Simulation summary

With rigid-ion Morse (force field), we obtain for MnCoSn2O6 (R3) (-2.4% biaxial strain parallel to (0001)) a volume of 11.3 Å³/atom.
Calculations on ordered HgS0.5Se0.5 (Cm) with GGA-PBEsol yield a volume of 27.2 Å³/atom.
Calculations on ZnCd2Hg3S3Te3 (Cm) (-1% biaxial strain parallel to (001)) with GGA-PBEsol yield a volume of 28.1 Å³/atom.
Calculations on BiTeCl (bismuth tellurium chloride) (P6_3mc) ([0001] axis strained uniaxially by +0.75%) with rVV10 yield a volume of 33.7 Å³/atom.
Calculations on Li2AuGe (F-43m) ([001] axis strained uniaxially by +0.8%) with GGA-PBE yield a volume of 15.4 Å³/atom. When unstrained Li2AuGe (F-43m) is measured, the volume is 14.68 Å³/atom (diffraction).
With EAM (force field), we obtain for MoTi2Al (Fm-3m) a volume of 17.5 Å³/atom.
With GFN1-xTB (tight binding), we obtain for Ga2AlBAs4 (Pm) (at 3 GPa) a volume of 19.6 Å³/atom.
Calculations on ordered W0.5Mo0.5S2 (Pm) with optB88-vdW yield a volume of 18.4 Å³/atom.
With r²SCAN, we obtain for Ge11Si3 (Cm) a volume of 22.2 Å³/atom.
Calculations on Ag2ZnO2 (P2_1/c) with MACE-MPA-0 (machine-learned potential) yield a volume of 15.1 Å³/atom.
With GGA-PBEsol, we obtain for D019 Mg3Sn a volume of 22.1 Å³/atom.
Calculations on In4PAs2Sb (P3m1) with r²SCAN yield a volume of 29.4 Å³/atom.